Computed values

At the DFT (LDA) level, YAlO3 perovskite (+2.4% strain applied along the [100] axis) shows a theoretical E_gap of 5.52 eV.
According to DFT-HSE06, K2AuCuSe2 (space group C2/m, monoclinic) has a theoretical E_gap of 2.26 eV.
According to DFT-HSE06, Zn3Ga2Se6 (space group R3) (+2% uniaxial strain along [0001]) has a theoretical E_gap of 2.24 eV.
At the DFT-PBEsol level, InBN2 (space group P-4m2, tetragonal) (biaxial ε∥ = -0.75%, (110) plane) shows a theoretical E_gap of 0.79 eV.
As measured, TaIrSn (F-43m) has an optical gap of 2.4 eV (diffuse reflectance). According to DFT-HSE06, TaIrSn (space group F-43m, cubic) has a theoretical E_gap of 1.63 eV.
According to DFT-r2SCAN, CaCrMnP2 (space group I-4m2, tetragonal) (biaxial ε∥ = -1.5%, (100) plane) has a theoretical E_gap of 0.00 eV.
According to mBJ, AuRhO2 (space group R-3m) (on the lattice of AuCoO2) has a theoretical E_gap of 1.09 eV.
According to DFT-HSE06, TbSCl (space group P4/nmm, tetragonal) has a theoretical E_gap of 0.00 eV.
At the r²SCAN0 level, InAlPSb (space group Pmm2, orthorhombic) (biaxial ε∥ = -3%, (001) plane) shows a theoretical E_gap of 1.63 eV.
According to DFT-HSE06, NaTlCu2Te2 (space group P-3m1) has a theoretical E_gap of 1.07 eV.
At the WC level, KBrCl2 (space group P63/mmc, hexagonal) shows a theoretical E_gap of 2.30 eV.
At the DFT (LDA) level, YAgSe2 (space group C2/m) shows a theoretical E_gap of 1.31 eV.
According to PBE0, In2H2O2SeS (space group Pm, monoclinic) has a theoretical E_gap of 2.64 eV.
According to evGW@r²SCAN, ZnTlAlSe3Te (space group P1, triclinic) (biaxial ε∥ = -1%, (001) plane) has a theoretical E_gap of 1.57 eV.
According to HSE06@PBE, Rb2NaRhF6 (space group Fm-3m) has a theoretical E_gap of 4.37 eV.
According to HSE06+D3(BJ), PtSeS (space group P2/m, monoclinic) has a theoretical E_gap of 0.58 eV.
According to PBEsol+DMFT, RbCrS2 (space group R3m) (+1% biaxial strain in the (10-10) plane) has a theoretical E_gap of 1.66 eV.
According to DFT (LDA), BaAg2TiF8 (space group P2/m) (-1.5% biaxial strain in the (100) plane) has a theoretical E_gap of 1.78 eV.
According to DFT-HSE06, Hf2MnFeRu4 (space group I4/mmm) (on the lattice of Ta2MnFeRu4) has a theoretical E_gap of 0.00 eV.
Experiment gives BaSnO3 (Pm-3m) a band gap of 3.1 eV (perovskite). According to DFT-r2SCAN, cubic perovskite BaSnO3 has a theoretical E_gap of 1.55 eV.
According to DFT (LDA), VPt (space group Pm-3m) has a theoretical E_gap of 0.00 eV.
At the DFT-HSE06 level, Mg2Bi2AsP (space group C2, monoclinic) shows a theoretical E_gap of 0.76 eV.
According to HISS, W2Au3Zn (space group P4/mmm, tetragonal) has a theoretical E_gap of 0.00 eV.
Measurements on ZnMoO4 (P2/c) find an optical gap of 3.17 eV (at an unstated temperature, by optical absorption, on a powder of microcrystals). According to DFT-HSE06, ZnMoO4 (space group C2/c, monoclinic) has a theoretical E_gap of 4.31 eV.
At the DFT-HSE06 level, Sr2MnTeO6 (space group Fm-3m, cubic) (remark: not the ground state) shows a theoretical E_gap of 2.16 eV.
At the DFT-HSE06 level, SrIrGe2 (space group R-3m, rhombohedral) (biaxial ε∥ = +1.5%, (0001) plane) shows a theoretical E_gap of 0.00 eV.
According to rev-vdW-DF2, alpha-NSe (at p = 0.5 GPa) has a theoretical E_gap of 1.43 eV.
According to DD-RSH-CAM, Sr2Ag2AsPO8 (space group Amm2) (+2% uniaxial strain along [010]) (remark: doubtful: the differences between the cells may be largely numerical noise or rounding) has a theoretical E_gap of 5.47 eV.
According to SCAN, ScAuTe2 (space group R-3m, rhombohedral) has a theoretical E_gap of 0.40 eV.
In the lab, Sc2Se3 (Fddd) shows a band gap of 2.13 eV. At the DFT-r2SCAN level, Sc2Se3 (space group C2/c) shows a theoretical E_gap of 0.93 eV.
When unstrained AgInO2 (R-3m) is measured, the band gap is 2.0 eV. At the DFT-HSE06 level, delafossite AgInO2 (space group R-3m) (-0.8% biaxial strain in the (11-20) plane) shows a theoretical E_gap of 1.67 eV.
At the r²SCAN+rVV10 level, LuIn2GaO6 (space group P-6m2) shows a theoretical E_gap of 2.05 eV.